PET-OMAD-S (machine-learned potential) predicts that Mg2ZnO3 (space group P-6m2) (+1% biaxial strain in the (0001) plane) has an energy relative to the unstrained structure of 1.617 meV per atom and a mean in-plane normal stress in the tension-positive convention of 2.265 GPa.

rSCAN predicts that Au2Se (space group #164) has a mean density of states in a window of roughly ±0.2 eV centred on E_F of 0.517 states/eV per atom and a Fermi velocity averaged over the Fermi surface of 8.798 10⁵ m/s.

LDA (VWN) predicts that Sn3SSe2Te3 (space group P3m1) has a calculated bandgap of 0.00 eV.

DFT-LDA gives BaSrSi4 (space group #20) a ΔE_mix vs. P4332 BaSi2 and P4332 SrSi2 of 1.930 meV per atom.

DFT (PBEsol) gives Sc3In2Al (space group P4/mmm) a formation energy from the elements of -0.48 eV per atom.

PET-OMat-S (machine-learned potential) predicts that FeIr2Rh (space group #119) (under 4 GPa pressure) (remark: without LO-TO splitting) has a maximum zone-center phonon frequency (no LO-TO splitting) of 227 cm-1.

HSE06 hybrid DFT predicts that MgScPdIn (space group F-43m) has a mean density of states in a window of roughly ±0.2 eV centred on E_F of 0.420 states/eV per atom, a Fermi velocity averaged over the Fermi surface of 7.319 10⁵ m/s, a G_VRH of 28.29 GPa, a VRH Young's modulus of 76.13 GPa, a stiffness matrix element C11 of 97.37 GPa and a stiffness matrix element C12 of 74.61 GPa.

PET-OMat-S (machine-learned potential) predicts that Sn2Si8GeC (space group #8) has a G_VRH of 50.15 GPa, a VRH Young's modulus of 124.3 GPa, a largest normal-mode wavenumber at the simulation cell's Brillouin-zone center of 661.7 cm-1, a ΔE_mix vs. P3m1 SnSi4C and P3m1 SnSi4Ge of 9.724 meV per atom, a Hill-averaged Poisson ratio of 0.240 and a Vickers hardness (empirical model) of 7.573 GPa.

PET-OMat-S (machine-learned potential) gives TiSn3S6Se2 (space group #12) a formation energy from the elements of -0.54 eV per atom.

rigid-ion Morse (force field) gives BaZrSi2O7 (space group #5) a G_VRH of 65.22 GPa, a VRH Young's modulus of 167.9 GPa, a Hill-averaged Poisson ratio of 0.287, a v_L (polycrystal) of 7.010 km s⁻¹, a transverse wave speed c_T in a polycrystalline solid of 3.829 km s⁻¹ and a Debye temperature (elastic) of 534.4 K.

DFT-LDA gives Ag2InScSe3S (space group #1) a calculated lowest direct bandgap of 1.181 eV.

r2SCAN+D4 predicts that SiO2 (space group Cc) (+1.6% biaxial strain in the (010) plane) has a calculated bandgap of 6.32 eV. As measured, unstrained SiO2 (quartz, P3121) has a band gap of 9.0 eV (approximate).

N12 predicts that InH3 (space group Immm) has a calculated bandgap of 0.00 eV.

HSE06 hybrid DFT predicts that PbHg4Se4Te (space group #119) has a calculated bandgap of 0.54 eV.

PET-OMat-S (machine-learned potential) gives PbAl2S4 (space group #97) a frequency of the lowest Γ-point optical mode (negative values denote imaginary frequencies) of -42.25 cm-1.

r2SCAN meta-GGA gives MgZn3Se2Te2 (space group Amm2) a frequency of the lowest Γ-point optical mode (negative values denote imaginary frequencies) of 45.53 cm-1, an average high-frequency dielectric constant of 6.508 and a directionally averaged long-wavelength refractive index of 2.551.

HSE06 hybrid DFT predicts that ScTaO4 (space group #119) has a calculated lowest direct bandgap of 4.574 eV.

r2SCAN meta-GGA predicts that ordered chalcopyrite ZnSnP2 ([001] axis strained uniaxially by -0.8%) has a volume of 22.5 Å³ per atom.

r2SCAN meta-GGA predicts that ZnO (space group #156) has a volume of 11.8 Å³ per atom. Measurements on ZnO (P63mc) find a volume of 11.80 Å³/atom (diffraction).

HSE06 hybrid DFT gives Al2Si2O7 (space group C2/m) a volume of 9.7 Å³ per atom.

DFT (PBEsol) predicts that BaMgHg2Al2 (space group #164) has a formation energy from the elements of -0.32 eV per atom.

MACE-MPA-0 (machine-learned potential) gives ZrCo4Sn (space group #216) a bulk modulus of 165 GPa.

DFT (PBEsol) gives KBC (space group #194) a bulk modulus of 125 GPa.

DFT (PBEsol) predicts that CdZn2O3 (space group #44) has a volume of 13.0 Å³ per atom.

r2SCAN+rVV10 gives SrGe4O9 (space group #5) an average electron effective mass of 0.35 m₀.

DFT (PBEsol) predicts that Sc2GeS (space group #166) has a Debye temperature (elastic) of 389.5 K.

HSE06 hybrid DFT predicts that CdRuPdIn (space group #216) has a bulk modulus of 152 GPa.

DFT (PBEsol) predicts that La2ZnCu (space group #38) has a bulk modulus of 42 GPa.

MACE-MPA-0 (machine-learned potential) predicts that IrCuAl4 (space group #166) has a bulk modulus of 107 GPa.

r2SCAN meta-GGA gives La2Zn2AsSbO2 (space group P4mm) a harmonic mean of the directional hole effective masses of 0.310 m₀.

r2SCAN meta-GGA gives Ti3GaC (space group #63) ([001] axis strained uniaxially by -1.6%) a frequency of the lowest Γ-point optical mode (negative values denote imaginary frequencies) of 140.2 cm-1.

PET-OMat-S+D3(BJ) (machine-learned potential) gives Cu2ZnSiSSe3 (space group Cm) (+1.6% biaxial strain in the (001) plane) a volume of 20.2 Å³ per atom.